Li2RhAl (space group F-43m) / PBEsol / lattice constant a: 5.9366 Å [measured: a = 6.011 Å (diffraction)]